{"compound": "MgTaCu4", "space_group": "F-43m", "method": "PBEsol", "frequency of the lowest Γ-point optical mode (negative values denote imaginary frequencies) [cm-1]": 93.56, "EPC constant λ": 0.386, "300 K electron mean free path [nm]": 4.177}
{"compound": "Ba₂Sb₂O₇", "space_group": "C2/m, No. 12", "method": "PBEsol", "arithmetic mean of the Voigt and Reuss shear moduli [GPa]": 14.11, "isotropic Young's modulus in the Voigt–Reuss–Hill (VRH) scheme [GPa]": 39.44, "isotropic Poisson ratio (VRH)": 0.398, "speed of sound (longitudinal, polycrystalline) [km/s]": 4.159, "aggregate shear-wave velocity VS [km/s]": 1.714}
{"compound": "Ag5Cu", "space_group": "P4/mmm", "method": "r2SCAN", "resistivity ρ at 300 K [μΩ-cm]": 2.3}
{"compound": "Pb₄SnTe₅", "space_group": "R-3m, No. 166", "method": "HSE06", "calculated minimum direct band gap [eV]": 0.959, "expt.": "Pb0.8Sn0.2Te (alloy, Fm-3m): band gap = 0.21 eV (300 K, p-type, near-surface region, from extrapolation of capacitance curve, electrolyte capacitance-voltage)"}
{"compound": "AgTlGeSe4", "space_group": "I-4", "method": "r2SCAN", "harmonic average of the effective mass of holes over crystal directions [m₀]": 0.286}
{"compound": "B-Ta₂O₅", "system": "(001) in-plane biaxial strain of -0.5%", "method": "r2SCAN", "volume [Å3/atom]": 11.9, "expt.": "unstrained Ta2O5 (Pmmm): volume = 12.73 Å³/atom (diffraction)"}
{"compound": "Ta3In3Al2", "space_group": "P-62m", "method": "LDA", "volume [Å3/atom]": 18.0}
{"compound": "MgSc2In", "space_group": "P4/mmm", "method": "LDA", "E_f [eV per atom]": -0.35}
{"compound": "Pt2Mo-type VNi₂", "space_group": "Immm, No. 71", "system": "(001) in-plane biaxial strain of -2.4%", "method": "HSE06", "remark": "without LO-TO splitting", "highest phonon wavenumber at q = 0 (without LO–TO splitting) [cm-1]": 302}
{"compound": "LaRu₂GeP", "space_group": "I4mm, No. 107", "system": "(001) in-plane biaxial strain of -1%", "method": "PBEsol", "volume [Å3/atom]": 17.2}
{"compound": "Hf₃TaC₄", "space_group": "I4/mmm, No. 139", "method": "PET-OMat-S (machine-learned potential)", "remark": "without LO-TO splitting", "highest phonon wavenumber at q = 0 (without LO–TO splitting) [cm-1]": 647}
{"compound": "W2RuN", "space_group": "P-6m2", "method": "r2SCAN+rVV10", "E_f [eV per atom]": -0.14}
{"compound": "HfRh4Zn2Al", "space_group": "P4/mmm", "method": "r2SCAN", "phonon-limited basal-plane resistivity at 300 K [μΩ-cm]": 8.091, "c-axis electron-phonon resistivity at 300 K [μΩ-cm]": 6.855, "EPC constant λ": 0.104, "300 K electron mean free path [nm]": 31.16}
{"compound": "Ti₂GaSb₃", "space_group": "P-4m2, No. 115", "method": "PBEsol", "E_f [eV per atom]": -0.45}
{"compound": "ordered AlP₀.₈Sb₀.₂", "space_group": "I-4, No. 82", "method": "HSE06", "volume [Å3/atom]": 22.0}
{"compound": "ordered BaHf₀.₅Zr₀.₅SiO₅", "space_group": "P-1, No. 2", "method": "HSE06", "average electron effective mass [m₀]": 1.02}
{"compound": "Ga2B2As3Sb", "space_group": "R3m", "system": "on the lattice of Ga2B2P3Sb", "method": "PBEsol", "remark": "without LO-TO splitting", "highest phonon wavenumber at q = 0 (without LO–TO splitting) [cm-1]": 704}
{"compound": "TaHfWMo", "space_group": "P4mm, No. 99", "method": "HSE06", "calculated Eg [eV]": 0.00}
{"compound": "Fe₂Sb₂O₇", "space_group": "C2/m, No. 12", "method": "r2SCAN", "remark": "not the ground state", "speed of sound (longitudinal, polycrystalline) [km/s]": 4.829, "aggregate shear-wave velocity VS [km/s]": 2.263, "Debye temperature ΘD from the average sound velocity [K]": 314.7}
{"compound": "CuBC4N4", "space_group": "P-43m", "system": "-2.4% biaxial strain in the (001) plane, other dimensions held", "method": "GW (G0W0 from r2SCAN)", "calculated Eg [eV]": 5.23}
{"compound": "ZrTiPtS₆", "space_group": "P3m1, No. 156", "method": "r2SCAN+D3(BJ)", "E_f [eV per atom]": -1.31}
{"compound": "Ni₂Ge", "space_group": "P6₃/mmc, No. 194", "method": "HSE06", "frequency of the lowest Γ-point optical mode (negative values denote imaginary frequencies) [cm-1]": 96.11}
{"compound": "NbRh3Al2", "space_group": "P4/mmm", "method": "r2SCAN", "volume [Å3/atom]": 14.0}
{"compound": "TaRh", "space_group": "P4/mmm, No. 123", "method": "r2SCAN", "ρ0λ within the basal plane [10⁻¹⁶ Ω m²]": 6.347, "product of resistivity and electron mean free path along the c direction [10⁻¹⁶ Ω m²]": 6.222}